{"formula": "IrPdNi2Si2Ge2", "sg": "Pm, No. 6", "case": "(001) biaxial strain, ε = +0.75%", "xc": "GGA-PBEsol", "cell length a [Å]": 5.367, "b [Å]": 3.483, "c [Å]": 5.943, "D_calc [g/cm3]": 9.228, "mean nearest-neighbour distance [Å]": 2.353, "shortest Si–X distance (X in the first shell) [Å]": 2.293}
{"formula": "TiTa5C6", "sg": "P-3m1, No. 164", "xc": "PET-OMat-S (machine-learned potential)", "modulus of rigidity (Hill average) [GPa]": 180.2, "Young's modulus E in the Hill approximation [GPa]": 451.4, "elastic stiffness constant C11 [GPa]": 536.5, "elastic stiffness constant C12 [GPa]": 176.5, "elastic stiffness constant C13 [GPa]": 204.1, "elastic stiffness constant C33 [GPa]": 494.4, "experiment": "TiTa5C6 (alloy, Fm-3m): Young's modulus = 544 GPa"}
{"formula": "Pb2Mg2SeTe3", "sg": "Pmmm", "xc": "MACE-MPA-0 (machine-learned potential)", "cell volume per atom [Å³/atom]": 30}
{"formula": "Cu3Au-type VPt3", "case": "using the FePt3 cell parameters", "xc": "GGA-PBEsol", "remark": "doubtful", "near-Fermi-level density of states (DOS, window half-width ≈ 0.2 eV) [states/eV per atom]": 1.054}